DFT results

| compound | space group | system | method | result | measured |
|---|---|---|---|---|---|
| Al7Si8 | P-3 | non-spin-polarized | r2SCAN | heat of formation 0.12 eV/atom | - |
| YTi15O24 | R-3 | - | r2SCAN+U | bulk modulus K 189 GPa | - |
| Cd2Au2S3 | P-6m2 | - | HSE06 | calculated band gap 0.00 eV | - |
| CuZr2O5 | P21 | - | r2SCAN | heat of formation -2.96 eV/atom | - |
| AgPtSe2 | P-1 | - | r2SCAN+rVV10 | net magnetization 0.00 μB/atom | - |
| NASICON-type Li3Fe2(PO4)3 | - | - | r2SCAN+U | calculated smallest direct band-gap energy Eg,dir 2.75 eV | - |
| Nb3Pd4C3 | P4/nmm | - | r2SCAN | ρ 9.42 g cm⁻³; E_hull (compound itself excluded from the hull) 94 meV/atom; cohesive energy per atom 6.22 eV/atom; electronic DOS g(EF) 0.45 per eV per atom | - |
| Cu4MgO3 | P-4m2 | - | r2SCAN | largest local moment 0.56 μB; magnetisation μ0M 0.00 T; absolute DOS spin polarization at EF 0.00 %; ferromagnetic stabilization energy relative to the lowest competing magnetic order -32 meV per magnetic atom | - |
| LiMn2Si4B24 | P1 | - | r2SCAN | modulus of rigidity 138 GPa; modulus of elasticity in tension 327 GPa | - |
| Nb2SeO6 | C2/c | - | r2SCAN+rVV10 | ρ 5.22 g cm⁻³; E_hull (compound itself excluded from the hull) 97 meV/atom; cohesive energy per atom 6.02 eV/atom | - |
| (0001) Fe2Pd3CuAl6 surface | P-3m1 | - | PBEsol | work function 4.21 eV | - |
| Ir2MnGa | Fm-3m | - | r2SCAN | bulk modulus K 238 GPa | - |
| TaCo3B2 | P21/m | - | r2SCAN | bulk modulus K 271 GPa | - |
| NbMn3Al8 | Pmmm | - | r2SCAN | heat of formation -0.22 eV/atom | - |
| Ca2Ge2O6(O2) | P1 | - | r2SCAN | volume per atom 13.6 A^3/atom | - |
| GdAlO3 | R-3c | - | r2SCAN | net magnetization 0.00 μB/atom | - |
| MnAlSi2 | Pmma | - | r2SCAN | net magnetization 0.00 μB/atom | - |
| MnCoAs | F-43m | - | r2SCAN | bulk modulus K 123 GPa | - |
| rock-salt ZrC | - | non-spin-polarized | r2SCAN | ρ 6.56 g cm⁻³; cohesive energy per atom 7.65 eV/atom; electronic DOS g(EF) 0.129 per eV per atom | ZrC (cubic, Fm-3m): cohesive energy 7.92 eV per atom (atomization energy from thermochemical data at 298 K); ZrC (cubic, NaCl-type, Fm-3m): density 6.51 g/cm³ (X-ray density) |
| cobalt pentlandite (Co9S8) | - | - | r2SCAN | volume per atom 13.5 A^3/atom | volume 14.39 Å³/atom (diffraction) |
| Ba8Sc2Cr4Hf5V2As2O20 | P4/mmm | - | r2SCAN | modulus of rigidity 80 GPa; modulus of elasticity in tension 198 GPa | - |
| Cs2KMoOF5 | I4mm | - | r2SCAN | bulk modulus K 38 GPa | - |
| ZnTi2GeS6 | Pm | - | r2SCAN+rVV10 | ρ 3.53 g cm⁻³; E_hull (compound itself excluded from the hull) 24 meV/atom; cohesive energy per atom 4.55 eV/atom; electronic DOS g(EF) 0.11 per eV per atom | - |
| TaB6 | P-3m1 | - | r2SCAN | heat of formation -0.18 eV/atom | - |